{"compound": "rock-salt NaF", "space_group": "Fm-3m", "system": "on the r2SCAN structure", "lab value": "band gap 11.5 eV (approximate)", "method": "LC-ωPBE", "computed minimum direct energy gap [eV]": 14.43}
{"compound": "Cu2PbO2", "space_group": "C2/c", "lab value": "a = 8.223, b = 8.289, c = 6.015 Å (diffraction, on the paper's own axes)", "method": "LAK", "lattice parameter along the a axis [Å]": 8.380, "lattice parameter b [Å]": 8.680, "c-axis lattice parameter [Å]": 6.063, "lattice angle β [degrees]": 131.58}
{"compound": "AuCu3-type Pd3Lu", "method": "rev-vdW-DF2", "formation enthalpy [eV/atom]": -0.9}
{"compound": "BiKSe2", "space_group": "R-3m", "method": "B3LYP", "formation enthalpy [eV/atom]": -0.9}
{"compound": "Ga4SnS7", "space_group": "Pc", "system": "on the r2SCAN structure", "lab value": "band gap 3.1 eV (monoclinic)", "method": "B3LYP", "computed minimum direct energy gap [eV]": 3.79}
{"compound": "demicheleite-(I) (BiSI)", "space_group": "Pnma", "method": "DFT (r2SCAN)", "cohesive energy per atom [eV/atom]": 2.63}
{"compound": "Mg3SrSiN4", "space_group": "I4_1/a", "system": "using the r²SCAN-relaxed structure", "method": "PBE0", "computed minimum direct energy gap [eV]": 4.83}
{"compound": "KNb3O8", "space_group": "Cmcm", "system": "on the r2SCAN structure", "method": "DD-RSH-CAM with spin-orbit coupling", "computed minimum direct energy gap [eV]": 5.83}
{"compound": "Ca5(BO3)3F", "space_group": "Cm", "system": "on the r2SCAN structure", "method": "DD-RSH-CAM", "computed minimum direct energy gap [eV]": 8.36}
{"compound": "cotunnite-type SnCl2", "lab value": "volume 26.49 Å³/atom (diffraction)", "method": "vdW-DF3-opt2", "mean atomic volume [Å^3/atom]": 26}
{"compound": "RbH3Se2O6", "space_group": "P2_12_12_1", "lab value": "volume 13.74 Å³/atom (diffraction)", "method": "DFT (PBE)", "mean atomic volume [Å^3/atom]": 15}
{"compound": "IrNb", "space_group": "P4/mmm", "lab value": "bulk modulus 301 GPa (CuAu type)", "method": "DFT (PBEsol)", "bulk elastic modulus [GPa]": 284}
{"compound": "spinel In2CdO4", "lab value": "a = 9.166 Å (diffraction)", "method": "revTPSS", "lattice parameter along the a axis [Å]": 9.237}
{"compound": "CrS", "space_group": "C2/c", "lab value": "formation enthalpy -155.6 kJ/mol (monoclinic, 298 K)", "method": "OFR2", "formation enthalpy [eV/atom]": -0.6}
{"compound": "C15 Bi2Rb", "method": "revPBE+D3", "mean atomic volume [Å^3/atom]": 36}
{"compound": "Pb3(B3O7)(NO3)", "space_group": "Pnma", "system": "on the r2SCAN structure", "method": "CAM-B3LYP", "computed electronic band gap [eV]": 7.5}